Calculated properties

At the HSE06@PBE level, AlBN2 in #160 shows a calculated Eg (direct) of 5.362 eV.
According to optB88-vdW, delafossite CuRhO2 ((0001) biaxial strain, ε = +0.8%) has a calculated Eg (direct) of 1.068 eV.
According to GW (G0W0@LDA), Mg3Sb2 in P-3m1 (-1.5% biaxial strain in the (0001) plane) has a calculated Eg (direct) of 1.871 eV.
According to PBE0, 2H delafossite CuGaO2 has a calculated Eg (direct) of 4.569 eV. Experiment gives CuGaO2 (Pna21) a band gap of 1.47 eV (powder, diffuse reflectance absorption edge).
According to HSE06@PBE, YGaN2 in #115 ((110) biaxial strain, ε = +0.75%) has a calculated Eg (direct) of 2.935 eV.
According to HSE06@PBE, ordered Mg0.5Cd0.5Se in #115 has a calculated Eg (direct) of 2.378 eV.
At the GW (G0W0@PBE) level, anatase-type SnO2 in I41/amd shows a calculated Eg (direct) of 3.571 eV. As measured, SnO2 (P42/mnm) has a band gap of 3.6 eV (bulk).
At the HSE06 level, KLiS in P4/nmm shows a calculated Eg (direct) of 4.282 eV.
At the r2SCANh level, MgGeAs2 in #122 shows a calculated Eg (direct) of 1.635 eV.
At the revPBE level, AlN ((0001) biaxial strain, ε = +1.2%) shows a calculated Eg (direct) of 3.908 eV. As measured, unstrained AlN (hexagonal, P63mc) has a band gap of 5.9 eV (293 K).
At the WC level, KLaS2 in #166 shows a calculated Eg (direct) of 2.766 eV.
At the HSE06@PBE level, ordered Ga0.5Al0.5P0.5Sb0.5 in #156 shows a calculated Eg (direct) of 0.839 eV.
According to TPSS, SnSi3 in P-4m2 (-1.6% uniaxial strain along [100]) (remark: doubtful: the gap is so narrow that the bands may be crossed or inverted) has a calculated Eg (direct) of 0.372 eV.
At the r²SCAN level, diamond (C) (under an applied pressure of 6 GPa) shows a calculated Eg (direct) of 5.879 eV. Measurements on C (diamond, Fd-3m) at ambient pressure find a smallest direct gap of 7.35 eV.
According to HSE06@PBE, rock-salt SrSe in Fm-3m has a calculated Eg (direct) of 3.726 eV. When it is measured, the smallest direct gap is 4.47 eV (NaCl structure, 2 K, at X).
According to HSE06, ScInYN3 in #156 has a calculated Eg (direct) of 3.186 eV.
At the GW (G0W0@PBEsol) level, O3-NaRhO2 shows a calculated Eg (direct) of 2.630 eV. As measured, it has a band gap of 1.8 eV (298 K, UV-vis diffuse reflectance).
According to LAK, delafossite CuInO2 in R-3m has a calculated Eg (direct) of 1.283 eV.
According to PBEsol, CdHgZnTe3 in #156 (remark: doubtful: the gap is so narrow that the bands may be crossed or inverted) has a calculated Eg (direct) of 0.116 eV.
According to WC, CdZn2SSe2 in #119 has a calculated Eg (direct) of 0.984 eV.
At the GW (G0W0@PBEsol) level, GaAs (uniaxial [001] strain of +1.5%) shows a calculated Eg (direct) of 1.100 eV. When unstrained GaAs (zincblende, F-43m) is measured, the band gap is 1.43 eV.
According to HSE06, B1 CaS (under an applied pressure of 2 GPa) has a calculated Eg (direct) of 4.423 eV. When CaS (Fm-3m) at ambient pressure is measured, the smallest direct gap is 5.3 eV.
At the HSE06@PBE level, GeC in #166 (ε = +2.4% along [0001], all other strain components zero) shows a calculated Eg (direct) of 2.691 eV.
At the PBEsol level, ordered Ga0.5Al0.5N in #123 (uniaxial [001] strain of -2%) shows a calculated Eg (direct) of 2.077 eV.
At the HSE06@PBE level, antifluorite K2Te (uniaxial [001] strain of +1%) shows a calculated Eg (direct) of 2.884 eV.
According to HSE06@PBE, ZnSe (under an applied pressure of 1 GPa) has a calculated Eg (direct) of 2.465 eV. As measured, ZnSe (F-43m) at ambient pressure has a band gap of 2.7 eV (bulk).
At the HSE06@PBE level, TlBiS2 in #166 shows a calculated Eg (direct) of 0.604 eV. As measured, TlBiS2 (R-3m) has a band gap of 0.4 eV.
According to HSE06@PBE, wurtzite Si0.5Ge0.5 in #186 ((0001) biaxial strain, ε∥ = -2.4%, ε⊥ = 0) has a calculated Eg (direct) of 1.491 eV.
According to PBE, clausthalite (PbSe) ((001) biaxial strain, ε = +1.5%) has a calculated Eg (direct) of 0.389 eV. When unstrained PbSe (rocksalt, Fm-3m) is measured, the smallest direct gap is 0.29 eV (300 K, direct).
According to PBEsol, HgF2 in #225 (uniaxial [111] strain of -2.4%) has a calculated Eg (direct) of 0.900 eV.
At the PBEsol level, RbBiS2 in R-3m (on the lattice of RbYS2) shows a calculated Eg (direct) of 1.731 eV.
At the PBE+D3(BJ) level, zinc-blende BP (uniaxial [001] strain of +1.6%) shows a calculated Eg (direct) of 3.361 eV. In the lab, BP (F-43m) shows a smallest direct gap of 4.25 eV (film, photo- and electroreflectance).